Computed values

WNi4 (I4/m), +1.2% uniaxial strain along [110] by MEAM (force field) → wavenumber of the lowest-lying optical phonon at the Brillouin zone centre (negative if imaginary) 185.4 cm-1
PtIr$_2$Cu$_3$ (P$\bar{6}$m2), biaxially strained by +2.25% in the (0001) plane by HSE06 (remark: doubtful) → ΔE vs. the undeformed cell 21.57 meV atom⁻¹
ScAgGa$_2$ (P4/mmm) by rSCAN → enthalpy of formation -0.42 eV atom⁻¹
IrRhZnAl (F$\bar{4}$3m), biaxially strained by -0.8% in the (110) plane by PBEsol → V/N 13.1 Å³/atom
Rb$_2$Li$_2$HfSe$_4$ (C222) by vdW-DF2 → enthalpy of formation -1.44 eV atom⁻¹
PbFCl-type BaFCl by vdW-DF-cx (remark: without LO-TO splitting) → maximum zone-center phonon frequency (no LO-TO splitting) 296 cm-1
AsP$_3$ (R3) by r2SCAN+D4 → ε$_s$ 15.1
scheelite-type YVO$_4$ by PBEsol (remark: without LO-TO splitting) → maximum zone-center phonon frequency (no LO-TO splitting) 832 cm-1 [measured: highest zone-centre phonon 828 cm⁻¹ (Raman scattering)]